Calculations on Al4InAs3Sb2 (space group R3m, rhombohedral) with GGA-PBEsol yield a cell volume per atom of 26 Å³/atom. Calculations on GaAlO3 (space group Cm) (+1.5% biaxial strain in the (001) plane) with GGA-PBEsol yield an average electron effective mass of 0.31 m_0. With rev-vdW-DF2, we obtain for defect chalcopyrite cadmium thioaluminate (+2% biaxial strain in the (110) plane, other dimensions held) a strain-induced change in total energy of 5.595 meV per atom and a mean in-plane stress σ∥ (positive = tensile) of 1.919 GPa. Calculations on Nb3Hf3C2N4 (space group C2/m, monoclinic) (C2/m order with 50% unlike pairs) with GGA-PBEsol yield a formation energy per atom of -1.4 eV atom⁻¹. Calculations on ThAl2C (space group R-3m) with MACE-MPA-0 (machine-learned potential) yield a cell volume per atom of 19 Å³/atom. With r²SCAN+rVV10, we obtain for L12 Ga3Sc (space group Pm-3m, cubic) a DOS near EF (about ±0.2 eV) of 0.394 states/eV per atom, an average electron speed at the Fermi level of 7.120 10⁵ m/s, a GH of 45.76 GPa, an aggregate Young's modulus Y (VRH) of 116.6 GPa, a c11 of 155.4 GPa and a c12 of 51.45 GPa. Calculations on TiBiAl2O6 (space group R32) with SCAN yield a net magnetization of 0.1 μ_B/atom. Calculations on CdZnCl4 (space group I-4) (-1.5% biaxial strain in the (100) plane) with GGA-PBEsol yield an average electron effective mass of 0.45 m_0. With PET-OMAD-S (machine-learned potential), we obtain for fluorite-type nickel disilicide (+2% uniaxial strain along [111], other dimensions held) (remark: without LO-TO splitting) an ω_max(Γ) of 310 1/cm. Calculations on KAsO2 (space group Pbcm) (+1% biaxial strain in the (100) plane) with PW91 yield a calculated Eg of 3.7 eV. Calculations on Sn3PbCo3Mn (space group R3, rhombohedral) with MACE-MPA-0 (machine-learned potential) yield a GH of 23.86 GPa, an aggregate Young's modulus Y (VRH) of 66.33 GPa, a c11 of 127.8 GPa, a c12 of 77.45 GPa, a c13 of 93.24 GPa and a c33 of 121.6 GPa. Measurements on Ba3SrTa2O9 (P63/mmc) find a volume of 16.34 Å³/atom (diffraction). With r²SCAN, we obtain for Ba3SrTa2O9 (space group P63/mmc) a cell volume per atom of 17 Å³/atom. With GGA-PBEsol, we obtain for NbTi2Zr2N5 (space group C2/m, monoclinic) (-3% biaxial strain in the (001) plane, other dimensions held) a DOS near EF (about ±0.2 eV) of 0.362 states/eV per atom, a strain-induced change in total energy of 44.50 meV per atom and a mean in-plane stress σ∥ (positive = tensile) of -24.16 GPa. With GGA-PBE, we obtain for PdPt2Fe9 (space group P4/mmm, tetragonal) (+4.5% biaxial strain in the (100) plane, other dimensions held) a DOS near EF (about ±0.4 eV) of 1.117 states/eV per atom, a spin polarization near the Fermi level of -67.45 %, a highest spin moment of any atom of 2.922 Bohr magnetons, a strain-induced change in total energy of 50.14 meV per atom and a mean in-plane stress σ∥ (positive = tensile) of 12.12 GPa. Calculations on P-AlTi3C with rSCAN yield a cell volume per atom of 14 Å³/atom. With PET-OMat-S+D3(BJ) (machine-learned potential), we obtain for HfSSe (space group C2/m, monoclinic) (+2.4% shear strain between [010] and [100]) a strain-induced change in total energy of 0.782 meV per atom and a shearing stress (τ) of 0.442 GPa. With PET-OMat-S (machine-learned potential), we obtain for Ni2PdCo (space group Pmm2, orthorhombic) a bulk modulus B of 178 GPa. Calculations on MoReS6 (space group P4/mmm, tetragonal) (at 4 GPa) with vdW-DF-C09 (remark: doubtful) yield a DOS near EF (about ±0.2 eV) of 0.801 states/eV per atom. Calculations on VK2S2O7 (space group P2_12_12, orthorhombic) with PBE+U yield a net magnetization of 0.2 μ_B/atom. With GGA-PBEsol, we obtain for MnFePtPd5 (space group Pmmm) (on the lattice of MnFePtNi5) a net magnetization of 1.0 μ_B/atom. Calculations on Si2GeO6 (space group C2, monoclinic) (-1.5% biaxial strain in the (001) plane) with PET-MAD-S 1.6 (machine-learned potential) yield a strain-induced change in total energy of 1.594 meV per atom and a mean in-plane stress σ∥ (positive = tensile) of -1.326 GPa. With PBE+D3, we obtain for Pb2Cs2Cl3Br3 (space group P-4m2, tetragonal) (remark: doubtful: it includes the strain energy of another functional's geometry) a formation energy per atom of -1.6 eV atom⁻¹. With GGA-PBE, we obtain for Ca2In2O5 (space group Ima2) (+0.5% biaxial strain in the (001) plane) a length of lattice vector a of 15.30 Å, a b of 5.962 Å, a lattice parameter c of 5.804 Å, a ρ_calc of 4.889 g/cc, a ⟨dNN⟩ of 2.149 Å and a d_min(In–first shell) of 2.056 Å. With r²SCAN, we obtain for LiFePO4 (space group Fdd2) (remark: doubtful: it includes the strain energy of another functional's geometry) a ΔE (vs. Pnma phase) of 56.84 meV per atom.